C2H3N3O4SZn (P-1): calculated and measured properties

Volume
- calculated, r2SCAN+rVV10: 10.42 Å³/atom
- experiment: 10.77 Å³/atom (291 K, diffraction)